{"compound": "Tl3Cd2Cl7", "space_group": "I4/mmm", "method": "hybrid DFT (HSE06)", "remark": "without LO-TO splitting", "top optical phonon [cm⁻¹]": 233}
{"compound": "W", "system": "+2.25% strain applied along the [110] axis", "measured": "W (Im-3m): product of resistivity and mean free path = 10.1 10⁻¹⁶ Ω m² (film, by Fuchs' model, Fuchs-Sondheimer fit of resistivity against thickness); unstrained W (Im-3m): plasma energy = 6.41 eV (Drude fit by eye to infrared optical constants)", "method": "WC", "density of states within about 0.2 eV of the Fermi level [states/eV per atom]": 0.475, "mean Fermi velocity [10⁵ m/s]": 8.089, "Drude plasma energy (mean over directions) [eV]": 7.680, "resistivity times mean free path, ρλ (mean over directions) [10⁻¹⁶ Ω m²]": 8.037, "uniaxial stress, positive in tension [GPa]": 8.112}
{"compound": "monoclinic Ir2Cu2Ag", "space_group": "C2/m", "method": "HSE03", "volume [Å³ per atom]": 14.0}
{"compound": "TlInSeCl6", "space_group": "I-4", "system": "-1.6% uniaxial strain along [001]", "method": "evGW@r2SCAN", "calculated smallest direct gap [eV]": 4.622}
{"compound": "trigonal InAl2BSb4", "space_group": "P3m1", "method": "MACE-MPA-0 (machine-learned potential)", "bulk modulus [GPa]": 53}
{"compound": "rhombohedral ordered LiCl0.5Br0.5", "space_group": "R-3m", "method": "DFT (LDA)", "volume [Å³ per atom]": 17.3}
{"compound": "orthorhombic TiRu2RhAl2", "space_group": "Cmmm", "method": "DFT (PBEsol)", "volume [Å³ per atom]": 13.5}
{"compound": "CF5NS2", "space_group": "P-1", "system": "at 3 GPa", "measured": "CF5NS2 (P-1) at ambient pressure: volume = 15.72 Å³/atom (diffraction)", "method": "HSE06+D3(BJ)", "volume [Å³ per atom]": 12.8}
{"compound": "orthorhombic YRhAuAg", "space_group": "Pmmm", "method": "rev-vdW-DF2", "energy of formation [eV per atom]": -0.58}
{"compound": "Hf2PdAu3", "space_group": "P4mm", "method": "DFT (PBEsol)", "resistivity times mean free path, ρλ (in the basal plane) [10⁻¹⁶ Ω m²]": 16.54, "resistivity times mean free path, ρλ (along c) [10⁻¹⁶ Ω m²]": 141.3, "Poisson's ratio (Hill average)": 0.331}
{"compound": "trigonal In3PSb2", "space_group": "P3m1", "method": "PET-MAD-S 1.6 (machine-learned potential)", "remark": "metallic, and in good metals electrons carry most of the heat; the lattice part leaves out scattering by electrons, so may be too high", "lowest optical phonon at the zone centre (negative if imaginary) [cm⁻¹]": 33.21, "mean lattice thermal conductivity at 300 K [W/(m K)]": 9.898, "lattice thermal conductivity across the c axis at 300 K [W/(m K)]": 10.20, "lattice thermal conductivity along the c axis at 300 K [W/(m K)]": 9.302, "mean lattice thermal conductivity at 300 K with a single isotope of each element [W/(m K)]": 9.937}
{"compound": "orthorhombic NbZr2C", "space_group": "Cmcm", "method": "hybrid DFT (HSE06)", "volume [Å³ per atom]": 16.6}
{"compound": "V2AlC", "space_group": "R3m", "measured": "V2AlC (P63/mmc): bulk modulus = 152 GPa (polycrystal, ultrasonic speeds of sound)", "method": "PET-OMat-S (machine-learned potential)", "bulk modulus [GPa]": 168}
{"compound": "ferroelectric LiTaO3", "space_group": "R3c", "system": "ε_biax = +3% in the (0001) plane", "measured": "unstrained LiTaO3 (R3c): smallest direct gap = 4.9 eV (298 K)", "method": "hybrid DFT (HSE06)", "calculated smallest direct gap [eV]": 5.224}
{"compound": "bcc Ta", "system": "(111) biaxial strain, ε∥ = -1.5%, ε⊥ = 0", "measured": "unstrained Ta (Im-3m): resistivity = 13.5 μΩ cm (bulk)", "method": "DFT (r2SCAN)", "resistivity at 300 K [μΩ cm]": 12.8}
{"compound": "Y2CuAl", "space_group": "Fm-3m", "method": "HISS", "lowest optical phonon at the zone centre (negative if imaginary) [cm⁻¹]": 74.25}